{"formula": "lanthanum niobate", "sg": "P2_1", "case": "neutral La vacancy, 24-site supercell", "xc": "DFT-HSE06", "calculated largest energy gap near the Fermi level [eV]": 2.165, "calculated energy gap between occupied and unoccupied states [eV]": 2.165, "M_tot per cell [μ_B]": 3, "maximum spin magnetic moment on a single atom [μ_B]": 0.792, "expt.": "undoped LaNbO4 (monoclinic fergusonite, C2/c): band gap = 4.35 eV (powder, UV-vis diffuse reflectance)"}
{"formula": "Au8Hf3In4Zr5", "sg": "Amm2", "xc": "DFT-r2SCAN", "Zr–neighbour distance averaged over the 14 closest atoms [Å]": 3.188}
{"formula": "Co2Sn3", "sg": "P6_3/mmc", "case": "(0001) face, slab thickness = 6.3 Å", "xc": "DFT-r2SCAN", "work function φ [eV]": 4.23}
{"formula": "MgTaNi2", "sg": "P4/mmm", "case": "Nb substituting for Ta, 1 in 8", "xc": "DFT-r2SCAN", "energy of substitution [eV]": 0.24}
{"formula": "ScHf3Pt2", "sg": "Pmc21", "xc": "r2SCAN+SOC", "remark": "doubtful: it includes the strain energy of another functional's geometry", "E_f [eV/atom]": -0.94}
{"formula": "ZrCoSi", "sg": "Pnma", "xc": "DFT-PBEsol", "V/N [A^3/atom]": 14.4}
{"formula": "As6LaY5", "sg": "C2/m", "case": "(010) face, slab thickness = 12.3 Å", "xc": "DFT-HSE06", "remark": "doubtful: it includes the strain energy of another functional's geometry", "specific surface energy [J m⁻²]": 1.44}
{"formula": "delafossite PdCoO2", "sg": "R-3m", "xc": "SCAN", "average DOS within approximately ±0.4 eV of the Fermi level [states/eV per atom]": 0.162}
{"formula": "MoSSe3Ta", "sg": "P3m1", "xc": "PBEsol+DMFT", "largest screened d-shell local moment in the paramagnetic phase [μ_B]": 0.047, "instantaneous d-shell moment (maximum over sites) [μ_B]": 1.761}
{"formula": "C3Nb3TaV2", "sg": "P3m1", "case": "neutral Nb-on-Ta antisite, 36-site supercell, all Δμ = 0 relative to the elemental phases", "xc": "DFT-PBEsol", "E_f [eV]": 0.18}
{"formula": "chalcopyrite zinc silicon phosphide", "case": "Ru incorporated on the Zn sublattice, 6.25% Ru doping", "xc": "DFT-r2SCAN", "cell length a [Å]": 5.385, "lattice parameter c [Å]": 10.42, "mean distance between the dopant and its 4 nearest neighbours [Å]": 2.298, "relative variation of the volume per atom [%]": -0.156}
{"formula": "Nb4Si5Ta2", "sg": "C2/c", "case": "neutral Nb-on-Ta antisite, 44-site supercell, all Δμ = 0 relative to the elemental phases", "xc": "MACE-MPA-0 (machine-learned potential)", "E_f [eV]": -0.16}
{"formula": "Al2RhZr6", "sg": "P-62m", "case": "neutral H interstitial defect, 27-site supercell", "xc": "DFT-r2SCAN", "largest atomic shift in the host crystal [Å]": 0.149}
{"formula": "zircon (ZrSiO4)", "case": "Rh incorporated on the Si sublattice, substitution level 1/6", "xc": "DFT-HSE06", "calculated energy gap between occupied and unoccupied states [eV]": 2.526, "M_tot per cell [μ_B]": 1, "maximum spin magnetic moment on a single atom [μ_B]": 0.506}
{"formula": "Cd6S5Se", "sg": "C222", "case": "neutral Cd vacancy (next to 4 S), 24-site supercell", "xc": "DFT-PBEsol", "remark": "doubtful: the moment doesn't fit the electron count, so bands are partly filled on this k-mesh", "M_tot per cell [μ_B]": 0.725, "maximum spin magnetic moment on a single atom [μ_B]": 0.104}
{"formula": "CoLa", "sg": "R-3m", "xc": "WC", "average DOS within approximately ±0.4 eV of the Fermi level [states/eV per atom]": 1.556}
{"formula": "Al6Cu5Rh", "sg": "Cmmm", "case": "(010) face, slab thickness = 18.9 Å", "xc": "GAM", "remark": "doubtful: it includes the strain energy of another functional's geometry", "specific surface energy [J m⁻²]": 1.53}
{"formula": "germanium disulfide", "sg": "Fdd2", "case": "Ti incorporated on the Ge sublattice (site 1 of 2), substitution level 1/12", "xc": "vdW-DF3-opt1", "calculated largest energy gap near the Fermi level [eV]": 1.355, "calculated energy gap between occupied and unoccupied states [eV]": 1.355, "expt.": "undoped GeS2 (amorphous): optical gap = 3.2 eV (298 K, approximate)"}
{"formula": "HgO2Zn", "sg": "R-3m", "xc": "DFT-r2SCAN", "electron effective mass [m₀]": 0.35}
{"formula": "Zr5TiN6", "sg": "P-3m1", "xc": "DFT (LDA)", "average DOS within approximately ±0.4 eV of the Fermi level [states/eV per atom]": 0.345}
{"formula": "AlIn2Zr", "sg": "I4/mmm", "case": "(100) face, slab thickness = 6.2 Å", "xc": "DFT-HSE06", "calculated VBM–CBM gap [eV]": 0.00}
{"formula": "C3OTi4", "sg": "R-3m", "xc": "MS0", "average DOS within approximately ±0.2 eV of the Fermi level [states/eV per atom]": 0.391}
{"formula": "CdSe2Te3Zn4", "sg": "Cm", "case": "P incorporated on the Te sublattice (next to 3 Cd and 1 Zn), substitution level 1/9", "xc": "DFT-HSE06", "remark": "doubtful", "calculated largest energy gap near the Fermi level [eV]": 1.195, "M_tot per cell [μ_B]": 0.000, "maximum spin magnetic moment on a single atom [μ_B]": 0.000}
{"formula": "AlInPt6", "sg": "Fm-3m", "xc": "DFT-r2SCAN", "mass per unit volume [g cm⁻³]": 17.61, "mean NN distance [Å]": 2.797, "cell length a [Å]": 7.910, "Pt–neighbour distance averaged over the 12 closest atoms [Å]": 2.797}